PBE run on hexagonal WC (P-6m2, #187), (0001)-plane biaxial strain: -1% finished: a-axis lattice constant = 2.895 angstrom, unit-cell edge length c = 2.861 angstrom, density ρ = 15.66 g/cm³, average nearest-neighbor distance ⟨d_NN⟩ = 2.200 angstrom, minimum first-shell distance around W = 2.200 angstrom, longest W–neighbour distance in the first coordination sphere = 2.200 angstrom [measured: unstrained WC (P-6m2): a = 2.906, c = 2.837 Å (X-ray diffraction); unstrained WC (α, hexagonal, P-6m2): density = 15.7 g/cm³ (293 K)]
PBE run on GaNbO4 (Cmmm), +0.5% biaxial strain in the (001) plane finished: a-axis lattice constant = 6.580 angstrom, lattice constant b = 6.834 angstrom, unit-cell edge length c = 3.031 angstrom, density ρ = 5.523 g/cm³, average nearest-neighbor distance ⟨d_NN⟩ = 1.995 angstrom, minimum first-shell distance around O = 1.992 angstrom
PBEsol run on double perovskite Ba2NiWO6 finished: a-axis lattice constant = 8.009 angstrom, density ρ = 7.928 g/cm³, average nearest-neighbor distance ⟨d_NN⟩ = 2.127 angstrom [measured: a = 8.075 Å (polycrystal, powder X-ray diffraction)]
PBEsol run on NiCu3 (Pmm2, #25) finished: a-axis lattice constant = 2.508 angstrom, lattice constant b = 4.104 angstrom, unit-cell edge length c = 4.301 angstrom, density ρ = 9.350 g/cm³, average nearest-neighbor distance ⟨d_NN⟩ = 2.477 angstrom
PBEsol run on HfSiC2 (P3m1, #156), -2% uniaxial strain parallel to [0001] finished: a-axis lattice constant = 3.378 angstrom, unit-cell edge length c = 5.211 angstrom, density ρ = 7.437 g/cm³, average nearest-neighbor distance ⟨d_NN⟩ = 1.939 angstrom, minimum first-shell distance around Hf = 2.065 angstrom, longest Hf–neighbour distance in the first coordination sphere = 2.214 angstrom
PBEsol run on PtPdNi2Ge4 (Pm, #6), (001)-plane biaxial strain: +1.2% finished: a-axis lattice constant = 5.607 angstrom, lattice constant b = 3.565 angstrom, unit-cell edge length c = 5.889 angstrom, density ρ = 10.01 g/cm³, average nearest-neighbor distance ⟨d_NN⟩ = 2.402 angstrom, minimum first-shell distance around Ge = 2.376 angstrom
LDA run on Mg3Cd4HgSe8 (Pm), -1% biaxial strain in the (010) plane finished: a-axis lattice constant = 7.212 angstrom, lattice constant b = 4.279 angstrom, unit-cell edge length c = 13.60 angstrom, density ρ = 5.360 g/cm³, average nearest-neighbor distance ⟨d_NN⟩ = 2.557 angstrom, minimum first-shell distance around Se = 2.534 angstrom
PBE+D3(BJ) run on PdTa2S2Se4 (C2/m, #12) finished: a-axis lattice constant = 12.06 angstrom, lattice constant b = 3.315 angstrom, unit-cell edge length c = 10.40 angstrom, density ρ = 7.621 g/cm³, average nearest-neighbor distance ⟨d_NN⟩ = 2.468 angstrom, angle between the a and c axes of the conventional cell = 117.2 °
r2SCAN run on Ta (Im-3m) finished: a-axis lattice constant = 3.308 angstrom, density ρ = 16.60 g/cm³, average nearest-neighbor distance ⟨d_NN⟩ = 2.865 angstrom, min. NN distance for Ta = 2.865 angstrom [measured: a = 3.29 Å (bcc, 298 K), density = 16.654 g/cm³ (given as specific gravity)]
PBEsol run on Hf3WO8 (Pmmm, #47) finished: a-axis lattice constant = 3.538 angstrom, lattice constant b = 4.960 angstrom, unit-cell edge length c = 7.088 angstrom, density ρ = 11.31 g/cm³, average nearest-neighbor distance ⟨d_NN⟩ = 2.149 angstrom, minimum first-shell distance around O = 2.128 angstrom
PBE run on Hg2As3I (C2/c, #15) finished: a-axis lattice constant = 8.518 angstrom, lattice constant b = 9.661 angstrom, unit-cell edge length c = 8.382 angstrom, density ρ = 7.307 g/cm³, average nearest-neighbor distance ⟨d_NN⟩ = 2.658 angstrom, angle between the a and c axes of the conventional cell = 97.24 °
PBEsol run on ordered Hf0.5Zr0.5Ni3 (P-6m2, #187) finished: a-axis lattice constant = 5.218 angstrom, unit-cell edge length c = 4.242 angstrom, density ρ = 10.32 g/cm³, average nearest-neighbor distance ⟨d_NN⟩ = 2.490 angstrom